{"formula": "ordered CdS₀.₅Te₀.₅", "sg": "#156", "xc": "LDA", "cell volume per atom [Å³ per atom]": 28.4}
{"formula": "In1 Pb1", "sg": "#221", "xc": "SCAN", "cell volume per atom [Å³ per atom]": 28.6}
{"formula": "GaAlP2", "sg": "P3m1", "case": "+1.6% uniaxial strain along [0001]", "xc": "revPBE", "remark": "without LO-TO splitting", "highest Γ-point phonon frequency [cm-1]": 415}
{"formula": "Lu1 O7 Si2 Y1", "sg": "#5", "xc": "rSCAN", "electron band mass [m0]": 0.51}
{"formula": "ordered Hf₀.₅Ti₀.₅N", "sg": "#123", "xc": "PBEsol", "cell volume per atom [Å³ per atom]": 10.5}
{"formula": "CsHgAs3O6", "sg": "R3", "xc": "HSE06@PBE", "theoretical E_gap [eV]": 2.74}
{"formula": "L12 NbRh₃", "xc": "r2SCAN", "elastic modulus C44 [GPa]": 192.6, "isotropic Poisson ratio (VRH)": 0.258, "vL (polycrystal) [km/s]": 6.479, "S-wave velocity of the polycrystalline material [km/s]": 3.699, "elastic Debye temperature θD [K]": 502.4}
{"formula": "trigonal Te", "case": "under biaxial strain of -2% in the (0001) plane", "xc": "PET-MAD-S 1.6+D3(BJ) (machine-learned potential)", "cell volume per atom [Å³ per atom]": 34.2, "observed": "unstrained Te (P3121): volume 33.99 Å³/atom (diffraction)"}
{"formula": "Ca1 Cd4 Hf1 Sb4", "sg": "#10", "xc": "PBE", "remark": "doubtful: it includes the strain energy of another functional's geometry", "ΔHf [eV/atom]": -0.18}
{"formula": "Fe2S3O12", "sg": "R-3", "case": "+2% biaxial strain in the (0001) plane, other dimensions held", "xc": "PBEsol", "maximum atom-resolved spin moment [Bohr magnetons]": 4.048, "E(ε) − E(0) [meV atom⁻¹]": 2.070, "mean in-plane stress σ∥ (positive = tensile) [GPa]": 1.781, "observed": "Fe2S3O12 (monoclinic, P21/c): ordered moment 4.52 μB (for Fe, 4.2 K, both Fe sites constrained equal, powder neutron diffraction)"}
{"formula": "C7 Nb1 Si6", "sg": "#160", "xc": "MACE-MPA-0 (machine-learned potential)", "bulk modulus B0 [GPa]": 204}
{"formula": "NiSb2", "sg": "Pnnm", "case": "-1.6% biaxial strain in the (010) plane", "xc": "r²SCAN+rVV10", "density of states N(E) averaged over approximately EF ± 0.2 eV [states/eV per atom]": 0.385}
{"formula": "Al2 O6 Pb1 Ti1", "sg": "#155", "case": "pressure: 6 GPa", "xc": "HSE06", "theoretical E_gap [eV]": 1.52}
{"formula": "ordered AlP₀.₂₅Sb₀.₇₅", "sg": "#25", "xc": "PBEsol", "electron band mass [m0]": 0.21}
{"formula": "simple cubic Bi", "sg": "#221", "xc": "PBE", "density of states N(E) averaged over approximately EF ± 0.2 eV [states/eV per atom]": 0.565, "average band velocity magnitude at EF [10⁵ m/s]": 16.41}
{"formula": "Al2 Co1 Ge1 Ni2", "sg": "#99", "case": "+1.2% [110] uniaxial strain", "xc": "PET-OMat-S (machine-learned potential)", "cell volume per atom [Å³ per atom]": 12.2}